formula  space group  system  functional  remark  electrical resistivity at 300 K [μΩ cm]  measured
W-Ni-Al compound WNi2Al  P63/mmc  -  GGA-PBEsol  -  84  -
Ti2NbCu  Fm-3m  -  r²SCAN  -  42  -
calcium iridium boride (CaIr2B2)  Fddd  cell parameters taken from SrIr2B2  GGA-PBEsol  -  35  -
TiAlSi  P-62m  on the lattice of ScAlSi  GGA-PBEsol  -  114  -
Al  -  -2.4% axial strain in the [111] direction  r²SCAN  doubtful: the cell may not be fully relaxed  2  unstrained Al (fcc, Fm-3m): resistivity 2.66 μΩ cm (300 K, eddy current conductivity)
L12 TaIr3  -  -  r²SCAN  -  8  -
zirconium nickel silicide (ZrNiSi)  P4/nmm  -  GGA-PBEsol  -  25  -
LaNi3Ag2  Cmmm  -  r²SCAN  -  20  -
niobium titanium tungsten silicide (NbTiWSi6)  P2  -  r²SCAN  -  34  -
Sr-Ca-Au compound Sr3CaAu  Pm-3m  -  r²SCAN  -  21  -
ordered Mo0.375W0.625  Cmmm  cell parameters taken from Ta3W5  GGA-PBEsol  -  7  -
W-Ru-Al compound W2Ru5Al  Amm2  -  GGA-PBEsol  -  46  -
Sr-Zn-Ga compound Sr2ZnGa3  Cm  -  GGA-PBEsol  -  38  -
Ti-Ta-Nb-Ir compound TiTaNbIr  F-43m  -  r²SCAN  -  18  -
Ca-Ni-Cu compound CaNiCu2  R3m  -  r²SCAN  -  6  -
Zr-In compound ZrIn6  Fm-3m  -  GGA-PBEsol  -  33  -
Y-Hf-Rh compound YHf2Rh3  P4/mmm  -  GGA-PBEsol  -  29  -
Mg-Nb-Cu compound MgNbCu4  F-43m  cell parameters taken from MgZrCu4  GGA-PBEsol  -  54  -
RhCu2Al  P4/mmm  -  r²SCAN  -  10  -
Sc-Au compound Sc4Au3  R-3m  -  GGA-PBEsol  -  128  -
lanthanum gallium germanide (LaGa2Ge2)  P-3m1  -  GGA-PBEsol  -  37  -
orthorhombic WP  -  -  GGA-PBEsol  -  35  resistivity 40 μΩ cm (orthorhombic MnP-type (B31), single crystal, 295 K, four-probe resistivity)
Ti-Nb-Pt compound TiNb2Pt  P42/mmc  -  r²SCAN  -  42  -
strontium zinc germanide (Sr2Zn3Ge)  R-3m  -  GGA-PBEsol  -  37  -
hexagonal VB2  -  -  GGA-PBEsol  -  7  resistivity 13 μΩ cm
Ti-Ag compound TiAg2  P4/nmm  -  GGA-PBEsol  -  14  -
Sc2SbTe  R-3m  -  r²SCAN  -  25  -
TaNbMo6  Amm2  -  r²SCAN  -  5  -
Ta-Ru-Rh-Co compound Ta2Ru2RhCo3  C2/m  -  GGA-PBEsol  -  18  -
vanadium molybdenum silicide (VMoSi4)  C2/m  -  GGA-PBEsol  -  17  -
Ti4N2AsSb  P-6m2  -  r²SCAN  -  35  -
Ag-Ni-Zn compound AgNi4Zn5  P4/mmm  -  r²SCAN  -  5  -